Simulation summary

* SiSn (P-6m2): PET-OMAD-S (machine-learned potential) volume per atom 26.8 Å³/atom
* CuLu3Sb2Te2 (P-4m2): SOGGA (remark: doubtful) CBM effective mass 1.02 mₑ
* InGaSTe2 (Cc): DFT (r2SCAN) volume per atom 31.9 Å³/atom
* La2AsTe (P4/mmm), on the lattice of La2AsSe: HISS near-Fermi-level density of states (DOS, window half-width ≈ 0.2 eV) 0.265 states/eV per atom, mean Fermi velocity ⟨vF⟩ 9.365 10⁵ m/s
* La3AgN3 (P4/mmm): DFT (PBEsol) minimum optical phonon frequency ω_min at the Γ point (imaginary modes negative) 88.68 cm-1, phonon-limited basal-plane resistivity at 300 K 27.59 μΩ cm, 300 K lattice-scattering resistivity along c 53.15 μΩ cm, e-ph coupling constant 0.241, electronic mean free path at T = 300 K 8.139 nm
* Bi2GeSeTe3 (R3m), biaxially strained by +1.2% in the (11-20) plane: GFN1-xTB (tight binding) (remark: without LO-TO splitting) top zone-centre optical mode 230 cm-1
* Cu2LaMg (Fm-3m), biaxially strained by +2.4% in the (111) plane: HSE12s volume per atom 21.6 Å³/atom
* Bi2CdSi (I-42d), -2% [100] uniaxial strain: DFT (LDA) volume per atom 31.8 Å³/atom
* HgPb2S4Sn (Pmm2): PET-MAD-S 1.6 (machine-learned potential) formation enthalpy -0.47 eV per atom
* CGeNbTi (P63mc): DFT (r2SCAN) volume per atom 13.8 Å³/atom
* Cs2IKO (P4/mmm): DFT (LDA) aggregate shear-wave velocity VS 1.718 km/s, Debye temperature from elastic constants 176.7 K
* Ge2SnV (Pmc21), at the lattice parameters of SnSiGe2: hybrid DFT (HSE06) near-Fermi-level density of states (DOS, window half-width ≈ 0.2 eV) 0.437 states/eV per atom, near-EF spin polarization -38.95 %, largest atomic spin magnetic moment 2.183 μ_B
* BaCaN4 (C2), biaxially strained by -1% in the (001) plane: PET-OMat-S (machine-learned potential) volume per atom 16.0 Å³/atom
* AsIn4P2Sb (R3m): DFT (PBEsol) minimum optical phonon frequency ω_min at the Γ point (imaginary modes negative) 30.02 cm-1, orientation-averaged phonon thermal conductivity at 300 K 10.30 W m-1 K-1, κL (⊥ c, 300 K) 11.64 W m-1 K-1, Tr(κL)/3 at 300 K with zero isotopic mass variance 10.33 W m-1 K-1
* Al2Cu3Zn (P4/mmm): hybrid DFT (HSE06) minimum optical phonon frequency ω_min at the Γ point (imaginary modes negative) 105.6 cm-1
* 1T-HfSe2 (P-3m1): PET-MAD-S 1.6+D3(BJ) (machine-learned potential) volume per atom 25.1 Å³/atom
* MgTa2C (R3m): DFT (PBEsol) electrical resistivity at 300 K 42.4 μΩ cm
* MgO2Sr (P4/nmm), at the lattice parameters of BaMgO2: G0W0+BSE refractive index at λ = 589 nm from the Bethe–Salpeter equation 1.947
* AtBiS (P21/m), +3% [100] uniaxial strain: DFT (PBEsol) calculated E_gap 1.32 eV
* Cu2RbS4V (Ama2): r²SCAN+rVV10+SOC volume per atom 22.1 Å³/atom [experiment: volume 22.71 Å³/atom (293 K, diffraction)]
* C2H3AgClN (P21/m): r²SCAN+D3(BJ) (remark: doubtful) maximum distance from Cl to its first-shell neighbors 2.698 angstrom
* Ge2Ir (I4/mcm): DFT (PBEsol) near-Fermi-level density of states (DOS, window half-width ≈ 0.2 eV) 0.353 states/eV per atom, Hill-averaged shear modulus GH 63.16 GPa, E_VRH 169.1 GPa, structural energy difference relative to the Fm-3m form 44.01 meV atom⁻¹, νH 0.339, longitudinal sound velocity vl (polycrystalline) 4.670 km/s
* BaMgMoO6Sr (F-43m): DFT (r2SCAN) static dielectric constant ε0 27.8
* CuV (Pm-3m): hybrid DFT (HSE06) volume per atom 12.7 Å³/atom